formula  space group  system  theory  remark  elastic Debye temperature θD [K]  measured
InGa₂AlP₄  I4̄2m  -  GGA-PBEsol  -  402.8  -
TaHfC2  P4/mmm  -  LDA  -  592.3  -
hcp Sc  P63/mmc  at 4 GPa  GGA-PBEsol  -  397.9  Sc (P63/mmc) at ambient pressure: Debye temperature = 346.7 K (at 0 K)
NbVMo  I4mm  -  r²SCAN  -  225.1  -
NaInSe₂  R3̄m  -  GGA-PBEsol  -  253.7  -
GaN  -  -  GGA-PBEsol  -  615.5  Debye temperature = 592 K (calorimetric, T→0 limit from published cryogenic heat capacities)
ZnO  -  4 GPa  GGA-PBEsol  -  369.6  ZnO (wurtzite, P63mc) at ambient pressure: Debye temperature = 416 K (calorimetric, low-temperature limit)
In₂AlAs₃  I4̄m2  -  GGA-PBEsol  -  272.9  -
AlPb₃  Pm3̄m  -  GGA-PBE  doubtful  102.2  -
HfMoSi  P3m1  -  GGA-PBEsol  -  280.4  -
SrAg  P4/mmm  -  PET-OMAD-S (machine-learned potential)  -  186.0  -
NaTl-type LiZn  Fd3̄m  -  GGA-PBEsol  -  362.7  -
CdGeN₂  R3̄m  -  GGA-PBEsol  -  479.7  -
IrPtAl₂  P4/mmm  -  GGA-PBEsol  -  366.3  -
β-cristobalite SiO2  I-42d  -  GGA-PBEsol  -  476.8  SiO2 (amorphous): Debye temperature = 495 K (from elastic constants, from low-temperature elastic constants)
chalcopyrite-ordered GaInAs₂  -  -  r²SCAN  -  293.2  -
AlGaP₂  P4̄m2  -  GGA-PBEsol  -  472.3  -
TaWN  P3m1  -  r²SCAN  -  310.2  -
epsilon-TiH₂  I4/mmm  -  r²SCAN  -  439.4  -
CdIn₂  Fm3̄m  -  r²SCAN  -  105.8  -
KYS2  R-3m  -1.5% biaxial strain in the (0001) plane  GGA-PBEsol  -  352.6  -
ZnCS3  R-3c  -  GGA-PBEsol  -  366.2  -
TiHfCN  P4/mmm  -  GGA-PBEsol  -  676.2  -
fcc Tc  -  -  GGA-PBEsol  -  498.8  Tc (A3, P63/mmc): Debye temperature = 411 K